Calculated properties

At the PBEsol level, HgIn₄P₄Se (space group R3m, no. 160) shows a computed minimum direct band gap of 0.212 eV. At the PBEsol level, 4H-zinc sulfide (space group P6₃mc, no. 186) (uniaxial ε_[112̄0] = +2%, ε⊥ = 0) shows a lowest optical phonon frequency at Γ (imaginary shown as negative) of 55.53 cm^-1, an average electronic part of the relative permittivity of 6.070 and a mean long-wavelength refractive index of 2.464. Experiment gives unstrained ZnS (F-43m) an electronic permittivity of 5.13. Experiment gives unstrained ZnS (phase not stated) a refractive index of 2.36 (Ag-activated scintillator). According to MACE-MPA-0 (machine-learned potential), TaNbMoAl (space group P4mm, no. 99) has a ΔEf of -0.17 eV/atom. According to r2SCAN+D3(BJ), HfSn₂S₆ (space group R3̄, no. 148) (at p = 1 GPa) has a cell volume per atom of 22.3 Å3/atom. At the HSE06 level, Cd3Hg2S5 (space group I-4m2) (remark: doubtful: it includes the strain energy of another functional's geometry) shows a ΔEf of -0.53 eV/atom. At the PET-OMat-S (machine-learned potential) level, tetragonal tungsten trioxide (space group P4/nmm, no. 129) shows a lowest optical phonon frequency at Γ (imaginary shown as negative) of -30.40 cm^-1. According to revTPSS, RbKCaH4 (space group I4mm) has a cell volume per atom of 20.5 Å3/atom. According to PBEsol, MgBe2N2 (space group P-3m1) has a compression modulus of 193 GPa. According to HSE06, SrRuCdH₆ (space group R3m, no. 160) (remark: without LO-TO splitting) has an ω_max(Γ) of 1885 cm^-1. According to optB88-vdW, Ta₃W₂Nb (space group Cmm2, no. 35) has a cell volume per atom of 17.4 Å3/atom. At the mBJ level, InAlSe2 (space group Cc) shows a computed bandgap of 1.02 eV. At the PET-OMat-S (machine-learned potential) level, Zn₇S₂Se₂Te₃ (space group R3m, no. 160) shows a lowest optical phonon frequency at Γ (imaginary shown as negative) of 24.69 cm^-1, a direction-averaged lattice contribution to the thermal conductivity at room temperature of 6.019 W m-1 K-1, a κph(300 K) perpendicular to the c axis of 6.297 W m-1 K-1, a lattice thermal conductivity κL along c at room temperature of 5.462 W m-1 K-1 and a directionally averaged lattice thermal conductivity at room temperature without isotope scattering of 6.164 W m-1 K-1. According to r²SCAN, TiSiC₂ (space group P6₃mc, no. 186) (-1.5% equibiaxial strain in (101̄0)) has a computed minimum direct band gap of 1.187 eV. At the r²SCAN level, HfNb₃C₂N₂ (space group Pmmm, no. 47) shows an average DOS within approximately ±0.2 eV of the Fermi level of 0.380 states/eV per atom. At the HSE06 level, Fe₄Al₃Ge (space group P4/mmm, no. 123) (remark: doubtful: it relaxed to a cell whose proportions differ from the given one's by over 8%) shows an average DOS within approximately ±0.2 eV of the Fermi level of 0.227 states/eV per atom, a spin polarization around the Fermi energy of -25.32 % and a largest local spin magnetic moment μ_spin of 2.966 μB. According to MACE-MPA-0 (machine-learned potential), Mg₂AuIn (space group Fm3̄m, no. 225) has a ΔEf of -0.30 eV/atom.